Simulation summary

At the rVV10 level, C10H8 [P21/c] (at 0.5 GPa) shows a lowest optical phonon at the zone centre (negative if imaginary) of 65.63 cm⁻¹.

At the DFT-PBEsol level, B2 RuV shows a volume of 13.1 Å³/atom. Measurements on it find a volume of 13.37 Å³/atom (diffraction).

At the DFT-PBEsol level, Heusler SnCo$_{2}$Zr shows a volume of 14.9 Å³/atom. Experimentally, it has a volume of 15.13 Å³/atom (diffraction).

At the DFT-HSE06 level, Cs$_{3}$TeO$_{4}$F [#140] shows a volume of 24.6 Å³/atom.

According to DFT-PBEsol, Al$_{3}$AgNi$_{2}$ [#156] has a lowest optical phonon at the zone centre (negative if imaginary) of 57.75 cm⁻¹.

According to DFT-HSE06, chalcopyrite AgAlSe2 [I-42d] (+1% uniaxial strain along [001]) has a lattice constant a of 5.983 Å, a lattice constant c of 11.08 Å, a density of 4.903 g/cm³, a mean distance to the nearest neighbour of 2.467 Å, a shortest distance from Se to its first shell of neighbours of 2.399 Å and a longest distance from Se to its first shell of neighbours of 2.672 Å. When unstrained AgAlSe2 (I-42d) is measured, a = 5.968 Å. When unstrained AgAlSe2 (chalcopyrite, I-42d) is measured, the density is 5.07 g/cm³ (X-ray).

At the DFT-r2SCAN level, BaLi$_{2}$GeS$_{3}$Se [#8] shows a volume of 23.3 Å³/atom.

At the DFT (LDA) level, ZnRh$_{7}$ [#225] (remark: doubtful: it includes the strain energy of another functional's geometry) shows a formation energy of -0.06 eV/atom.